First-principles data

[HSE06 hybrid DFT] Zn6S5Se (R3m): theoretical direct gap Eg,dir = 2.770 eV
[PBEsol+SOC] CsIrF6 (R-3m), +1.5% uniaxial strain along [0001]: net spin moment = 0.14 μB per atom
[r²SCAN+D3(BJ)] MoReS2Te2 (Cm), sheared by +1.2% between the [001] and [010] axes: density of states within about 0.4 eV of the Fermi energy = 0.235 states/eV per atom, strain-induced change in total energy = 0.630 meV/atom, tangential stress = 0.782 GPa
[PET-MAD-S 1.6 (machine-learned potential)] La2Ir4GePb3 (P-4m2): mean atomic volume = 22.2 Å³ per atom
[DFT (PBEsol)] RuPtP (F-43m) (remark: without LO-TO splitting): highest-frequency Γ mode without LO–TO splitting = 329 cm⁻¹
[GW (G₀W₀@r²SCAN)] LiBa4TaNb2O12 (I4/mmm), lattice fixed to that of LiSr4TaNb2O12: theoretical E_gap = 4.10 eV
[DFT (PBEsol)] Al3N2P (Cmc21): mean atomic volume = 13.0 Å³ per atom
[DFT-LDA] SrCd3Ga2 (P6/mmm): density of states within about 0.2 eV of the Fermi energy = 0.319 states/eV per atom
[DFT (PBEsol)] Sr2Zn2As3 (C2/m), biaxial ε∥ = -1.2%, (001) plane: mean atomic volume = 23.0 Å³ per atom; vs measured: unstrained Sr2Zn2As3 (C2/m): volume = 23.86 Å³/atom (173 K, diffraction)
[DFT (PBEsol)] RhNi2Sn (P4/mmm): density of states within about 0.2 eV of the Fermi energy = 1.092 states/eV per atom, average vF = 2.135 10⁵ m/s, spin polarisation in the vicinity of the Fermi level = -18.20 %, maximum site-projected spin moment = 0.190 Bohr magnetons
[DFT (PBEsol)] Ba4AsS3 (Pm-3m), biaxial ε∥ = +2.4%, (111) plane: mean atomic volume = 33.3 Å³ per atom
[SevenNet-l3i5 (machine-learned potential)] PdAl2F5 (P4/mmm) (remark: without LO-TO splitting): highest-frequency Γ mode without LO–TO splitting = 490 cm⁻¹
[vdW-DF-C09] 2H-tungsten(IV) telluride (P63/mmc), under uniaxial strain of +0.75% in the [11-20] direction: strain-induced change in total energy = 0.758 meV/atom, stress along the uniaxial loading direction (positive for tension) = 1.258 GPa
[r2SCAN meta-GGA] NbIr (Pmma): ΔHf = -0.60 eV/atom
[r2SCAN meta-GGA] Ta (Fm-3m): ρ = 16.14 g/cm3, ⟨dNN⟩ = 2.975 Å, a = 4.207 Å, shortest distance between tantalum and a neighbouring atom = 2.975 Å; vs measured: Ta (Im-3m): density = 16.6 g/cm³ (bulk)
[r²SCAN+SOC] MnS6F2 (C2/m), biaxial ε∥ = -1.2%, (010) plane: net spin moment = 0.56 μB per atom
[r2SCAN meta-GGA] BaCrF6 (Fm-3m), spin spiral, turn angle 120°: density of states within about 0.4 eV of the Fermi energy = 0.525 states/eV per atom, maximum site-projected spin moment = 1.668 Bohr magnetons
[DFT-LDA] Au7AgCuSn3 (Imm2): density of states within about 0.4 eV of the Fermi energy = 0.308 states/eV per atom
[r²SCAN+rVV10] YGaI2Cl2 (P-1), biaxial ε∥ = -2%, (001) plane (remark: doubtful): conduction-band effective mass = 1.22 m₀
[HSE06+BSE] calcium dioxide (I4/mmm): lowest direct exciton binding energy = 1.956 eV, lowest dipole-allowed exciton energy = 4.589 eV, real part of the complex refractive index at 589 nm with excitonic effects = 1.879; vs measured: refractive index = 1.895 (tetragonal, at 589 nm)
[r2SCAN meta-GGA] Sc3CdIr4Rh4Al4 (P-43m) (remark: doubtful): density of states within about 0.4 eV of the Fermi energy = 0.190 states/eV per atom
[PBEsol+D3(BJ)] LiAu2F6 (P321), lattice fixed to that of LiCu2F6: density of states within about 0.2 eV of the Fermi energy = 0.386 states/eV per atom
[HISS] vanadium digermanide (I4/mmm): theoretical E_gap = 0.00 eV
[BEEF-vdW] NbCrN (P4/nmm): density of states within about 0.2 eV of the Fermi energy = 0.404 states/eV per atom
[EAM (force field)] Ag2CuAl5 (Cmmm), biaxial ε∥ = -0.75%, (010) plane: mean atomic volume = 16.1 Å³ per atom
[GW (G₀W₀@r²SCAN)] Ba2MnZnO2SeS (P3m1), ferromagnetic order: theoretical E_gap = 1.94 eV
[r2SCAN meta-GGA] zirconium orthogermanate (Cmmm): mean atomic volume = 11.1 Å³ per atom; vs measured: ZrGeO4 (I41/a): volume = 10.41 Å³/atom (diffraction)
[optPBE-vdW] ordered Sn0.5Ge1.5O3 (R3): mean atomic volume = 15.1 Å³ per atom
[HISS] SC16 gallium monoarsenide, under uniaxial strain of -1% in the [110] direction: theoretical E_gap = 0.30 eV; vs measured: unstrained GaAs (phase not stated): band gap = 1.42 eV (298 K, direct, high purity)
[r²SCAN+rVV10] ReSSe (P63mc) (remark: doubtful: it includes the strain energy of another functional's geometry): ΔHf = -0.25 eV/atom
[PET-OMAD-S (machine-learned potential)] In3GaP3Bi (Cm): bulk elastic modulus = 55 GPa
[r2SCAN meta-GGA] Ca2TiO4 (I4/mmm): ΔHf = -3.38 eV/atom